r2SCAN gives orthorhombic GdAlO3 a largest atomic moment of 6.86 μB, a magnetisation of 0.00 T and a lead of parallel spins over the best other order of -2 meV per magnetic atom. In experiments on it, the ordered moment is 6.1 μB (for Gd, below 0.83 of the Néel temperature, neutron diffraction). r2SCAN predicts that Mg3MnCo4Ni (Imma) has a largest atomic moment of 3.43 μB, a magnetisation of 0.95 T, a size of the spin polarisation at Fermi level of 38 % and a lead of parallel spins over the best other order of 39 meV per magnetic atom. r2SCAN predicts that CoV2O4 (Fd-3m) has a largest atomic moment of 2.35 μB, a magnetisation of 0.16 T, a size of the spin polarisation at Fermi level of 100 % and a lead of parallel spins over the best other order of -105 meV per magnetic atom. Measurements on CoV2O4 (Fd-3m) find an ordered moment of 2.89 μB (cubic spinel, for Co, 5 K, neutron powder diffraction) and a saturation moment per atom of 0.19 μB (spinel, 4.2 K). r2SCAN predicts that YMn2Si2 (I4/mmm) has a largest atomic moment of 2.37 μB, a magnetisation of 0.00 T, a size of the spin polarisation at Fermi level of 0.00 % and a lead of parallel spins over the best other order of -28 meV per magnetic atom. In the lab, it shows an ordered moment of 2.4 μB (for Mn, 80 K, neutron powder diffraction). r2SCAN+U predicts that K2CuV2O8 (#18) (remark: the magnetic order is undecided) has a largest atomic moment of 0.91 μB, a magnetisation of 0.06 T and a lead of parallel spins over the best other order of -1 meV per magnetic atom. r2SCAN gives Mn3Al (I4/mmm) a largest atomic moment of 3.61 μB, a magnetisation of 0.44 T and a size of the spin polarisation at Fermi level of 79 %. r2SCAN gives La2CuGaO6 (#148) a largest atomic moment of 0.99 μB, a magnetisation of 0.00 T and a lead of parallel spins over the best other order of -48 meV per magnetic atom. r2SCAN predicts that Ti5MoSb3 (#193) (remark: the magnetic order is undecided) has a largest atomic moment of 0.10 μB, a magnetisation of 0.02 T, a size of the spin polarisation at Fermi level of 25 % and a lead of parallel spins over the best other order of 0.0 meV per magnetic atom. HSE06+D3 predicts that TiCl2 (#194) has a largest atomic moment of 1.20 μB and a magnetisation of 0.00 T. r2SCAN gives Ir5Sn4I2 (P-3m1) (remark: the magnetic order is undecided) a largest atomic moment of 0.28 μB, a magnetisation of 0.06 T, a size of the spin polarisation at Fermi level of 10 % and a lead of parallel spins over the best other order of -1 meV per magnetic atom. r2SCAN predicts that MnNiAl2 (#123) has a largest atomic moment of 3.00 μB, a magnetisation of 0.65 T, a size of the spin polarisation at Fermi level of 7 % and a lead of parallel spins over the best other order of 12 meV per magnetic atom. In the lab, Ni0.5Mn0.5Al (alloy, Pm-3m) shows a saturation moment per atom of 0.385 μB (4 K, vibrating sample magnetometry). HSE06 gives Ir2SiO6 (#65) a largest atomic moment of 0.39 μB and a magnetisation of 0.13 T. r2SCAN+U predicts that Rb2CoSi3O9 (#2) (remark: the magnetic order is undecided) has a largest atomic moment of 0.98 μB, a magnetisation of 0.06 T and a lead of parallel spins over the best other order of 0.3 meV per magnetic atom. r2SCAN gives monoclinic BaIrO3 (C2/m) (remark: the magnetic order is undecided) a largest atomic moment of 0.29 μB, a magnetisation of 0.00 T, a size of the spin polarisation at Fermi level of 0.00 % and a lead of parallel spins over the best other order of -1 meV per magnetic atom. Measurements on BaIrO3 (C2/m) find a net moment of 0.006 μB/atom (a weak ferromagnet's, saturated only at 20 T, at 5 K). r2SCAN gives La3Fe4Si2B2I (#119) (remark: the magnetic order is undecided) a largest atomic moment of 1.83 μB, a magnetisation of 0.36 T, a size of the spin polarisation at Fermi level of 45 % and a lead of parallel spins over the best other order of 0.0 meV per magnetic atom. r2SCAN gives CoGe2 (#140) (remark: the magnetic order is undecided) a largest atomic moment of 0.28 μB, a magnetisation of 0.00 T, a size of the spin polarisation at Fermi level of 0.00 % and a lead of parallel spins over the best other order of -1 meV per magnetic atom. r2SCAN gives Ag4MgNi3O8 (R-3m) (remark: the magnetic order is undecided) a largest atomic moment of 0.87 μB, a magnetisation of 0.00 T, a size of the spin polarisation at Fermi level of 81 % and a lead of parallel spins over the best other order of -5 meV per magnetic atom. r2SCAN gives Sc4CoIr (#216) (remark: the magnetic order is undecided) a largest atomic moment of 0.94 μB, a magnetisation of 0.04 T, a size of the spin polarisation at Fermi level of 8 % and a lead of parallel spins over the best other order of 1 meV per magnetic atom. r2SCAN predicts that Pr2CuO4 (#64) (remark: 4f moments left out) has a largest atomic moment of 0.51 μB, a magnetisation of 0.00 T and a lead of parallel spins over the best other order of -102 meV per magnetic atom. Experiment gives Pr2CuO4 (I4/mmm) an ordered moment of 0.4 μB (for Cu, neutron scattering). r2SCAN predicts that Be2MnN2 (#164) has a largest atomic moment of 4.05 μB, a magnetisation of 0.00 T and a lead of parallel spins over the best other order of -179 meV per magnetic atom. r2SCAN predicts that Mn2GeO6 (P-31m) has a largest atomic moment of 2.39 μB, a magnetisation of 0.00 T and a lead of parallel spins over the best other order of -25 meV per magnetic atom. r2SCAN predicts that ScTaFe2 (#225) has a largest atomic moment of 1.09 μB, a magnetisation of 0.00 T, a size of the spin polarisation at Fermi level of 0.00 % and a lead of parallel spins over the best other order of -6 meV per magnetic atom. r2SCAN+rVV10 gives MnSn5O12 (#47) a largest atomic moment of 2.64 μB, a magnetisation of 0.00 T and a lead of parallel spins over the best other order of -1 meV per magnetic atom. r2SCAN gives Fe8Co11Ge4 (#111) a largest atomic moment of 3.10 μB, a magnetisation of 1.76 T, a size of the spin polarisation at Fermi level of 94 % and a lead of parallel spins over the best other order of 154 meV per magnetic atom.